Benchmark for C2H13B11KNO (C2/m)

Volume: calculated: r2SCAN+rVV10 9.49 Å³/atom | lab: 9.93 Å³/atom (173 K, diffraction)